Calculated properties

Cd2AsI, ultrathin sheet, keeping the Cd2AsBr lattice / DFT (PBE) (remark: without LO-TO splitting) / highest Γ-point phonon frequency: 209 cm-1
orthorhombic iron selenide (#67), biaxial ε_∥ = +1.5%, (001) plane / rVV10 / a: 5.296 angstrom / lattice parameter b: 5.370 angstrom / length of lattice vector c: 5.555 angstrom / mass density: 5.669 g/cm³ / mean NN distance: 2.386 angstrom / shortest center-to-vertex distance in the Fe coordination polyhedron: 2.386 angstrom [expt.: FeSe (Cmme): a = 5.309, b = 5.331, c = 5.487 Å (50 K, neutron powder diffraction, on the paper's own axes); unstrained FeSe (P4/nmm): density 6.78 g/cm³]
rhombohedral ScInN2 (#166) / DFT (PBE) / CBM effective mass: 0.71 m0
monoclinic W5Mo3 (#3), P = 16 GPa / rSCAN / electronic density of states near the Fermi level (within about 0.2 eV): 0.454 states/eV per atom
ZrSnO4 (Cmmm) / hybrid DFT (HSE06) / theoretical minimum direct band gap: 3.670 eV
tetragonal tungsten disilicide, biaxial ε_∥ = -2.4%, (001) plane / DFT (PBE) / strain perpendicular to the (001) plane: 0.944 %
rhombohedral silver chromium disulfide (#160) / DFT (PBEsol) (remark: without LO-TO splitting) / highest Γ-point phonon frequency: 379 cm-1
orthorhombic SrCaZrMoO6 (#47) / DFT (PBEsol) / V/N: 13.0 Å³ per atom
monoclinic silica (#5), biaxial ε_∥ = -0.75%, (001) plane / HSE06@PBE / theoretical minimum direct band gap: 7.516 eV [expt.: unstrained SiO2 (P42/mnm): optical gap 8.75 eV (single crystal, 290 K, optical absorption threshold)]
Ag3Zn3Si2 (Pmm2) / DFT (r2SCAN) / mass density: 7.565 g/cm³ / mean NN distance: 2.717 angstrom / a: 4.515 angstrom / lattice parameter b: 5.719 angstrom / length of lattice vector c: 4.896 angstrom / mean distance d_avg of the 12 nearest atoms from the Si site: 2.814 angstrom
Ge3Si5 (Amm2), +1.5% biaxial strain in the (001) plane / CHGNet 0.3.0 (machine-learned potential) / lowest optical-branch frequency at the BZ center (negative for an imaginary mode): 50.32 cm-1
cubic SnMg (#225) / optB86b-vdW / V/N: 26.3 Å³ per atom
monoclinic YScIn4N6 (#8) / PET-OMAD-S (machine-learned potential) / V/N: 15.6 Å³ per atom
tetragonal K2HgTiTe4 (#121), biaxial ε_∥ = -4.5%, (001) plane / mBJ / theoretical minimum direct band gap: 1.351 eV
cubic ZrV3N4 (#221) / DFT (r2SCAN) / electronic density of states near the Fermi level (within about 0.2 eV): 0.823 states/eV per atom / isotropic shear modulus μ (Hill approximation): 173.4 GPa / polycrystalline Young's modulus (Hill): 436.3 GPa / second-order elastic constant C11: 616.0 GPa / second-order elastic constant C12: 143.2 GPa / second-order elastic constant C44: 140.6 GPa
orthorhombic AgCuNiSn (#25) / DFT (PBEsol) / V/N: 14.8 Å³ per atom